Computed values

We ran DFT (r2SCAN) on LaMgAlS4 in Ama2 and found that its volume per atom is 23 Å³ per atom.

When Ba3SbO in Pm-3m is calculated with r2SCAN+rVV10, the volume per atom is 31 Å³ per atom.

We ran DFT (r2SCAN) on GaHf11N12 in P-6m2 and found that its volume per atom is 12 Å³ per atom.

We ran r2SCAN+rVV10 on KHS (potassium hydrosulfide) in I4/m, No. 87 and found that its volume per atom is 20 Å³ per atom.

We ran DFT (r2SCAN) on Mo₅N₆ in P6₃/mcm, No. 193 and found that its volume per atom is 10 Å³ per atom.

We ran DFT (r2SCAN) on CaRh₂Si₂ in I4/mmm, No. 139 and found that its volume per atom is 17 Å³ per atom.

When Sr₃Ca₅Hf₄O₁₆ in C2, No. 5 is calculated with DFT (r2SCAN), the volume per atom is 15 Å³ per atom.

We ran r2SCAN+rVV10 on Rb3Cu3Sb2 in R-3m and found that its volume per atom is 30 Å³ per atom.

When ThNI in R-3m is calculated with r2SCAN+D4, the volume per atom is 27 Å³ per atom.

We ran DFT (r2SCAN) on KCu₅S₃ in Cmcm, No. 63 and found that its volume per atom is 18 Å³ per atom.

We ran DFT (r2SCAN) on Cs₂MgH₄ in I4/mmm, No. 139 and found that its volume per atom is 20 Å³ per atom. When Cs2MgH4 (Pnma) is measured, the volume is 23.59 Å³/atom (diffraction).

When TaPt in Cmcm, No. 63 is calculated with DFT (PBE), the volume per atom is 17 Å³ per atom.

We ran DFT (r2SCAN) on Np3Sn5Si2 in Cmmm and found that its volume per atom is 24 Å³ per atom.

When TiRhAs in Pnma is calculated with DFT (r2SCAN), the volume per atom is 15 Å³ per atom. Experiment gives it a volume of 14.88 Å³/atom (diffraction).

We ran DFT (r2SCAN) on MgIrP in Pnma, No. 62 and found that its volume per atom is 15 Å³ per atom.

When AuSn₂ in P6₃mc, No. 186 is calculated with r2SCAN+rVV10, the volume per atom is 25 Å³ per atom. Experimentally, AuSn2 (Pbca) has a volume of 23.88 Å³/atom (diffraction).

We ran r2SCAN+rVV10 on BaSb₂F₁₂ (barium hexafluoroantimonate) in P1̄, No. 2 and found that its volume per atom is 14 Å³ per atom.

When HfCu4Al8 in I4/mmm is calculated with DFT (r2SCAN), the volume per atom is 14 Å³ per atom.

We ran DFT (r2SCAN) on Ra₂FeNbO₆ in R3̄m, No. 166 and found that its volume per atom is 14 Å³ per atom.

We ran r2SCAN+rVV10 on Cs₂YbI₄ in I4/mmm, No. 139 and found that its volume per atom is 49 Å³ per atom.

When In2TeO6 in P42/mnm is calculated with HSE06+D3, the volume per atom is 12 Å³ per atom.

When LiPd₂H in P3̄m1, No. 164 is calculated with DFT (r2SCAN), the volume per atom is 11 Å³ per atom.

When Zr₂CoNi in Fm3̄m, No. 225 is calculated with DFT (r2SCAN), the volume per atom is 16 Å³ per atom.

We ran DFT (r2SCAN) on Co₂PtCu in P4/nmm, No. 129 and found that its volume per atom is 12 Å³ per atom.

When YThH₄ in P4/mmm, No. 123 is calculated with r2SCAN+rVV10, the volume per atom is 13 Å³ per atom.

When Mg₂PoTe in I4̄2d, No. 122 is calculated with r2SCAN+rVV10, the volume per atom is 35 Å³ per atom.

We ran DFT (PBE) on L12 TiPt₃ and found that its volume per atom is 15 Å³ per atom. Experimentally, it has a volume of 14.80 Å³/atom (diffraction).

We ran r2SCAN+rVV10 on Cs₂KH₃ in P4/mmm, No. 123 and found that its volume per atom is 24 Å³ per atom.

When LaIrSi₂ in Cmcm, No. 63 is calculated with DFT (r2SCAN), the volume per atom is 19 Å³ per atom.

We ran r2SCAN+rVV10 on rhombohedral chromium(III) chloride and found that its volume per atom is 22 Å³ per atom. When CrCl3 (P3212) is measured, the volume is 22.60 Å³/atom (diffraction).

We ran rev-vdW-DF2 on Pt₃Bi₄Te₂ in P31m, No. 157 and found that its volume per atom is 27 Å³ per atom.

When GaAl₃O₆ in R3, No. 146 is calculated with r2SCAN+rVV10, the volume per atom is 9 Å³ per atom.